DFT results

Within WC, cubic Sr<sub>6</sub>In<sub>2</sub>O in Fm-3m, #225 is found to have a volume of 32.6 Å³ per atom.
monoclinic PdCo<sub>2</sub>Pt<sub>5</sub>Ni<sub>2</sub> in P2/m, #10 (uniaxial strain ∥ [100]: +2%) was studied in PET-OMat-S (machine-learned potential), where its volume equals 14.0 Å³ per atom.
Within PET-OMat-S (machine-learned potential), trigonal RuRh<sub>4</sub>Ni<sub>5</sub> in P3m1, #156 is found to have a volume of 12.7 Å³ per atom.
Within r2SCAN, monoclinic Na<sub>4</sub>In<sub>4</sub>Po<sub>3</sub>Te in Cm, #8 is found to have a volume of 33.4 Å³ per atom.
Within rev-vdW-DF2, rhombohedral Bi<sub>4</sub>O<sub>3</sub>Te<sub>3</sub> in R3m, #160 is found to have a volume of 24.3 Å³ per atom.
Within r2SCAN, monoclinic Ba<sub>2</sub>LaNbO<sub>6</sub> in C2/m, #12 (uniaxial strain ∥ [010]: -1.5%) is found to have a volume of 16.1 Å³ per atom. As measured, unstrained Ba2LaNbO6 (C2/m) has a volume of 15.61 Å³/atom (300 K, diffraction).
tetragonal Ba<sub>6</sub>ScPbO<sub>2</sub> in P4/mmm, #123 (P4/mmm site ordering, fraction of unlike pairs = 67%) was studied in PBEsol, where its volume equals 32.1 Å³ per atom.
tetragonal Nb<sub>4</sub>VCo<sub>5</sub> in P4/mmm, #123 was studied in r2SCAN, where its volume equals 13.4 Å³ per atom.
Within r2SCAN, tetragonal HfZrO<sub>4</sub> in I4<sub>1</sub>/a, #88 (biaxial ε<sub>∥</sub> = +1%, (001) plane) is found to have a volume of 11.3 Å³ per atom.
Within PBEsol, orthorhombic NbIrSi in Pnma, #62 is found to have a volume of 14.6 Å³ per atom. As measured, it has a volume of 14.76 Å³/atom (diffraction).
Y3ScO6 in R-3 was studied in r2SCAN, where its volume equals 14.1 Å³ per atom.
trigonal MgCd<sub>5</sub>SeTe<sub>5</sub> in P3m1, #156 was studied in LDA, where its volume equals 32.3 Å³ per atom.
tetragonal Ti<sub>3</sub>Pt<sub>4</sub> in I4/mmm, #139 was studied in GAM, where its volume equals 16.1 Å³ per atom.
hexagonal IrGa in P6<sub>3</sub>/mmc, #194 was studied in r2SCAN, where its volume equals 15.9 Å³ per atom. In experiments on IrGa (Pm-3m), the volume is 13.55 Å³/atom (diffraction).
cubic CaF<sub>2</sub> in Fm-3m, #225 (biaxial ε<sub>∥</sub> = +3%, (110) plane) was studied in r2SCAN, where its volume equals 13.9 Å³ per atom. Experimentally, unstrained CaF2 (Fm-3m) has a volume of 13.50 Å³/atom (100 K, diffraction).
orthorhombic ZrSeTe in I2<sub>1</sub>2<sub>1</sub>2<sub>1</sub>, #24 was studied in r2SCAN, where its volume equals 38.0 Å³ per atom.
Co7Cu in Fm-3m was studied in BEEF-vdW, where its volume equals 11.2 Å³ per atom.
Within PBEsol, AuIn2SnBi in P3m1 (+3% biaxial strain in the (0001) plane) is found to have a volume of 27.3 Å³ per atom.
Within HSE06, tetragonal Sc<sub>3</sub>Co<sub>2</sub>Zn in P4/mmm, #123 is found to have a volume of 17.3 Å³ per atom.
NaBrF2 in R-3m (-1.2% biaxial strain in the (0001) plane) was studied in HSE06, where its volume equals 18.2 Å³ per atom.
Within PET-MAD-S 1.6+D3(BJ) (machine-learned potential), triclinic C<sub>6</sub>H<sub>5</sub>IN<sub>2</sub> in P-1, #2 is found to have a volume of 12.9 Å³ per atom.
In7AlAs8 in Amm2 was studied in PET-MAD-S 1.6 (machine-learned potential), where its volume equals 27.7 Å³ per atom.
Within PBEsol, rhombohedral Fe<sub>2</sub>AsCl in R3m, #160 is found to have a volume of 14.9 Å³ per atom.
orthorhombic LaZn<sub>2</sub>GeC in Cmcm, #63 was studied in MACE-MPA-0 (machine-learned potential), where its volume equals 17.8 Å³ per atom.
hexagonal BaGe<sub>2</sub> in P6/mmm, #191 was studied in HSE06, where its volume equals 28.3 Å³ per atom. Experimentally, BaGe2 (I41/amd) has a volume of 27.76 Å³/atom (diffraction).
rhombohedral InGa<sub>6</sub>P<sub>3</sub>As<sub>4</sub> in R3m, #160 was studied in r2SCAN, where its volume equals 22.4 Å³ per atom.
Within PET-OMat-S (machine-learned potential), monoclinic Cs<sub>3</sub>RbSn<sub>4</sub>Bi<sub>4</sub> in Cm, #8 is found to have a volume of 44.7 Å³ per atom.
NbIr2Al in Fm-3m was studied in PET-OMAD-S (machine-learned potential), where its volume equals 15.0 Å³ per atom.
Within PBEsol, tetragonal SnGe<sub>3</sub> in P-4m2, #115 is found to have a volume of 25.7 Å³ per atom.
Within SevenNet-l3i5 (machine-learned potential), orthorhombic AsNO in I2<sub>1</sub>2<sub>1</sub>2<sub>1</sub>, #24 is found to have a volume of 15.8 Å³ per atom.
Within PBEsol, monoclinic UCd<sub>2</sub>O<sub>5</sub> in C2/c, #15 (biaxial ε<sub>∥</sub> = +2%, (001) plane) is found to have a volume of 14.6 Å³ per atom.
Within PBEsol, GdCu2 in Imma (+1.5% biaxial strain in the (001) plane) is found to have a volume of 17.6 Å³ per atom.